Calculated properties

PW91 predicts that a neutral Nb antisite on the Al site in NbAlN2 [P-3m1] (biaxial ε∥ = +2.4%, (0001) plane in the ordered lattice's basis, cell size 36 atoms) has an average DOS within approximately ±0.4 eV of the Fermi level of 0.337 states/eV per atom. DFT (PBEsol) predicts that a neutral Ni monovacancy in L11 NiCu (32 atoms/cell) (remark: doubtful) has an average DOS within approximately ±0.4 eV of the Fermi level of 0.919 states/eV per atom, a degree of spin polarisation around EF of -14.58 % and a total spin magnetic moment of the cell of 2.078 μ_B. DFT (PBEsol) gives TlGaPAs [P3m1] a cell volume per atom of 25 Å³ per atom. GFN1-xTB (tight binding) gives In3GaN3As [Cm] a cell volume per atom of 18 Å³ per atom. DFT (PBE) gives PdSeS [Pca2_1] a calculated VBM–CBM gap of 0.0 eV. Experimentally, PdSeS (alloy, Pbca) has a band gap of 0.65 eV. PW91 gives a (111)-oriented surface of L12 Ag3Au [Pm-3m] (7.2 Å slab) (remark: doubtful) an average DOS within approximately ±0.2 eV of the Fermi level of 0.496 states/eV per atom. DFT-LDA gives Pb2SeS [P4/mmm] a cell volume per atom of 26 Å³ per atom. r2SCAN+rVV10 predicts that Co at the Fe position in zinc-blende FeN (1 out of 16) (remark: doubtful) has an average DOS within approximately ±0.4 eV of the Fermi level of 0.524 states/eV per atom.